At the MACE-MPA-0 (machine-learned potential) level, cubic GaAu2Mn (Fm-3m) (ε_[110] = -1.2%, uniaxial) (remark: without LO-TO splitting) shows a highest zone-center phonon frequency of 154 cm-1. According to DFT (r2SCAN), rhombohedral Al8PAs3Sb4 (R3m) (remark: without LO-TO splitting) has a highest zone-center phonon frequency of 433 cm-1. According to PET-OMAD-S (machine-learned potential), rhombohedral Sn3NO4F3 (R3) (at p = 5 GPa) (remark: without LO-TO splitting) has a highest zone-center phonon frequency of 1318 cm-1. According to DFT (r2SCAN), Ba3STe2 (P-3m1) (remark: without LO-TO splitting) has a highest zone-center phonon frequency of 186 cm-1. According to optB88-vdW, monoclinic Au2Te2Se (C2/m) (remark: without LO-TO splitting) has a highest zone-center phonon frequency of 118 cm-1. According to PET-OMat-S (machine-learned potential), tetragonal AlGaN2 (P4/mmm) (at p = 6 GPa) (remark: without LO-TO splitting) has a highest zone-center phonon frequency of 651 cm-1. According to rVV10, tetragonal HfNI (P4/nmm) (at the lattice parameters of ThNI) (remark: without LO-TO splitting) has a highest zone-center phonon frequency of 512 cm-1. According to DFT (PBEsol), HfPt6Si4 (P-6m2) (remark: without LO-TO splitting) has a highest zone-center phonon frequency of 457 cm-1. According to r²SCAN+D4, rhombohedral ThSrCl6 (R-3) (under +1.5% shear between [11-20] and [0001]) (remark: without LO-TO splitting) has a highest zone-center phonon frequency of 304 cm-1. At the SevenNet-0 (machine-learned potential) level, rhombohedral AlInP2 (R3m) (remark: without LO-TO splitting) shows a highest zone-center phonon frequency of 409 cm-1. At the DFT (r2SCAN) level, tetragonal NbSrNO2 (P4mm) (under +4.5% shear between [100] and [001]) (remark: without LO-TO splitting) shows a highest zone-center phonon frequency of 836 cm-1. At the SevenNet-l3i5 (machine-learned potential) level, tetragonal Mn2Sr2OTe2F2 (I4/mmm) (at the lattice parameters of Sr2Mn2OSe2F2) (remark: without LO-TO splitting) shows a highest zone-center phonon frequency of 439 cm-1. At the DFT (r2SCAN) level, monoclinic VTlBr6 (C2/m) (remark: without LO-TO splitting) shows a highest zone-center phonon frequency of 236 cm-1. According to PET-MAD-S 1.6+D3(BJ) (machine-learned potential), Li2GeSe3 (Imm2) (+1% biaxial strain in the (001) plane) (remark: without LO-TO splitting) has a highest zone-center phonon frequency of 375 cm-1. At the SevenNet-0+D3(BJ) (machine-learned potential) level, In2AlP2As (Cm) (remark: without LO-TO splitting) shows a highest zone-center phonon frequency of 389 cm-1. At the DFT (r2SCAN) level, cubic GeSi5N8 (F-43m) (ε_[111] = -1.6%, uniaxial) (remark: without LO-TO splitting) shows a highest zone-center phonon frequency of 1007 cm-1. According to DFT (PBEsol), tetragonal Cu5Co (P4/mmm) (ε_[001] = +2.25%, uniaxial) (remark: without LO-TO splitting) has a highest zone-center phonon frequency of 261 cm-1. According to DFT-LDA, BaCaOSe (P63mc) (remark: without LO-TO splitting) has a highest zone-center phonon frequency of 554 cm-1. According to DFT (r2SCAN), monoclinic InK2Cl5 (C2) (remark: without LO-TO splitting) has a highest zone-center phonon frequency of 295 cm-1. At the DFT (r2SCAN) level, tetragonal RhMo2Nb2Ta (I4mm) (remark: without LO-TO splitting) shows a highest zone-center phonon frequency of 264 cm-1. According to DFT (r2SCAN), tetragonal ZrLaNaO4 (P4/nmm) (remark: without LO-TO splitting) has a highest zone-center phonon frequency of 786 cm-1. At the PET-MAD-S 1.6 (machine-learned potential) level, tetragonal NbKO3 (P4mm) (ε = -4.5% along [001], all other strain components zero) (remark: without LO-TO splitting) shows a highest zone-center phonon frequency of 476 cm-1. Experimentally, unstrained NbKO3 (orthorhombic perovskite, Amm2) has a highest zone-centre phonon of 600 cm⁻¹ (ceramic, 300 K, Raman). According to rVV10, P2Sb2S3 (R-3m) (remark: without LO-TO splitting) has a highest zone-center phonon frequency of 408 cm-1. At the DFT (r2SCAN) level, RbCdBiBr3Cl3 (P1) (remark: without LO-TO splitting) shows a highest zone-center phonon frequency of 228 cm-1. According to MACE-MPA-0 (machine-learned potential), tetragonal Al3PtBa (I4mm) (at the lattice parameters of BaPtSi3) (remark: without LO-TO splitting) has a highest zone-center phonon frequency of 337 cm-1. According to PET-OMat-S (machine-learned potential), In5Ni (P4/mmm) (remark: without LO-TO splitting) has a highest zone-center phonon frequency of 140 cm-1. At the DFT (PBEsol) level, cubic GaP (Pa-3) (remark: without LO-TO splitting) shows a highest zone-center phonon frequency of 370 cm-1. Experimentally, GaP (F-43m) has a highest zone-centre phonon of 364.8 cm⁻¹ (far-infrared ellipsometry). According to hybrid DFT (HSE06), Zn2C (P63/mmc) (on the lattice of Al2C) (remark: without LO-TO splitting) has a highest zone-center phonon frequency of 546 cm-1. According to PET-MAD-S 1.6 (machine-learned potential), orthorhombic MoW3C4 (Cmm2) (remark: without LO-TO splitting) has a highest zone-center phonon frequency of 629 cm-1. At the DFT (r2SCAN) level, trigonal Ag2CaBaAs2 (P-3m1) ((11-20)-plane biaxial strain: -2%) (remark: without LO-TO splitting) shows a highest zone-center phonon frequency of 208 cm-1. According to DFT (r2SCAN), V2Pd (P4/nmm) (at 2 GPa) (remark: without LO-TO splitting) has a highest zone-center phonon frequency of 338 cm-1. According to DFT (r2SCAN), rhombohedral Co4Ir (R-3m) (remark: without LO-TO splitting) has a highest zone-center phonon frequency of 287 cm-1.